Computed values

Within EAM (force field), CoCu2Al3 [P4/mmm, no. 123] (remark: doubtful: it relaxed to a cell whose proportions differ from the given one's by over 8%) is found to have a volume of 14.4 Å³ per atom. CdHgSeTe [Pmm2] was studied in revPBE+D3(BJ), where its volume equals 31.7 Å³ per atom. When GaS (P63/mmc) is measured, the volume is 21.57 Å³/atom (diffraction). beta-gallium monosulfide [P63/mmc, no. 194] was studied in PBE+D3, where its volume equals 21.9 Å³ per atom. LaInGa [P-6m2, no. 187] (biaxially strained by +0.75% in the (10-10) plane) was studied in PET-OMat-S (machine-learned potential), where its volume equals 27.3 Å³ per atom. Pb2Sn2TeSSe2 [P4/mmm] (-0.75% biaxial strain in the (100) plane) was studied in r2SCAN meta-GGA, where its volume equals 28.9 Å³ per atom. Measurements on GaP (F-43m) find a volume of 20.24 Å³/atom (diffraction). Within DFT (PBE), gallium monophosphide is found to have a volume of 20.8 Å³ per atom. Experiment gives unstrained ZrOS (P213) a volume of 15.40 Å³/atom (diffraction). Within MACE-MPA-0 (machine-learned potential), tetragonal zirconium oxide sulfide [P4/nmm, no. 129] (+2% [110] uniaxial strain) is found to have a volume of 14.1 Å³ per atom. Within DFT (PBE), WMo2N3 [P63/mmc] is found to have a volume of 10.1 Å³ per atom. Measurements on Ca2SiO4 (Pnma) find a volume of 13.72 Å³/atom (diffraction). γ-calcium orthosilicate [Pnma, no. 62] was studied in SevenNet-0 (machine-learned potential), where its volume equals 14.1 Å³ per atom. In the lab, K2S3 (Cmc21) shows a volume of 27.08 Å³/atom (diffraction). dipotassium trisulfide [Cmc21, no. 36] was studied in WC, where its volume equals 26.2 Å³ per atom. Within DFT (PBEsol), LaScAl2O6 [Imm2, no. 44] is found to have a volume of 10.3 Å³ per atom. Within MACE-MPA-0 (machine-learned potential), CuPt-ordered In0.5Ga0.5P [R3m, no. 160] (at 0.5 gigapascals) is found to have a volume of 23.7 Å³ per atom. WMoS2Se2 [P3m1, no. 156] (biaxially strained by -2.4% in the (0001) plane) was studied in PBE+D3(BJ), where its volume equals 17.8 Å³ per atom. Within MACE-MPA-0 (machine-learned potential), Ti2SiGeN4O2 [P1, no. 1] (biaxially strained by -1% in the (001) plane) is found to have a volume of 15.0 Å³ per atom. Within DFT (PBEsol), Mg3Cd3SeTe5 [P3m1, no. 156] (biaxially strained by +2.4% in the (10-10) plane) is found to have a volume of 33.4 Å³ per atom. Within MACE-MPA-0 (machine-learned potential), TiGa3O6 [R3, no. 146] is found to have a volume of 10.3 Å³ per atom. Experimentally, GeSe (Pnma) has a volume of 22.91 Å³/atom (diffraction). germanium(II) selenide [P63mc, no. 186] was studied in rev-vdW-DF2, where its volume equals 28.4 Å³ per atom. Measurements on unstrained NaInS2 (R-3m) find a volume of 20.76 Å³/atom (diffraction). Within DFT-LDA, NaInS2 [R-3m, no. 166] (biaxially strained by -1.2% in the (0001) plane) is found to have a volume of 19.9 Å³ per atom. PbHfO2S [P4/mmm, no. 123] (at 6 gigapascals) was studied in optB86b-vdW, where its volume equals 16.5 Å³ per atom. MgZn3S2Se2 [P3m1] was studied in DFT (PBE), where its volume equals 22.6 Å³ per atom. ZrSi6C4Ge3 [R3m, no. 160] was studied in DFT (PBE), where its volume equals 14.8 Å³ per atom. As measured, unstrained Ba2NdSbO6 (Fm-3m) has a volume of 15.59 Å³/atom (diffraction). Within CHGNet 0.3.0 (machine-learned potential), Ba2NdSbO6 [R-3, no. 148] (-2.4% [0001] uniaxial strain) is found to have a volume of 16.2 Å³ per atom. Measurements on SnTe (Fm-3m) find a volume of 31.55 Å³/atom (diffraction). Within DFT-LDA, stannous telluride [P-6m2, no. 187] is found to have a volume of 29.8 Å³ per atom. Sn2CGe [P-4m2, no. 115] was studied in r2SCAN meta-GGA, where its volume equals 21.9 Å³ per atom. Within DFT (PBE), InGaNSb [P2221, no. 17] is found to have a volume of 22.5 Å³ per atom. AuAg9In2 [P4/mmm, no. 123] (biaxially strained by +2.4% in the (100) plane) was studied in DFT (PBEsol), where its volume equals 17.6 Å³ per atom. In the lab, GeO2 (P3221) shows a volume of 13.53 Å³/atom (diffraction). Within DFT (PBE), α-quartz germanium(IV) oxide [P3221, no. 154] is found to have a volume of 14.4 Å³ per atom. Within DFT (PBE), GeScSbTe4 [I-4m2, no. 119] (-0.75% [001] uniaxial strain) is found to have a volume of 31.0 Å³ per atom. As measured, Nb (Im-3m) has a volume of 17.98 Å³/atom (diffraction). columbium was studied in r2SCAN meta-GGA, where its volume equals 18.3 Å³ per atom. Sn2Bi2Te5 [Cm, no. 8] was studied in PET-MAD-S 1.6 (machine-learned potential), where its volume equals 35.4 Å³ per atom. Within MACE-MPA-0 (machine-learned potential), Sr2HfTiO6 [Pmm2, no. 25] is found to have a volume of 13.4 Å³ per atom. Within DFT (PBEsol), ordered Hf0.6Zr0.4O2 [R-3m, no. 166] (biaxially strained by +1.5% in the (10-10) plane) is found to have a volume of 10.8 Å³ per atom.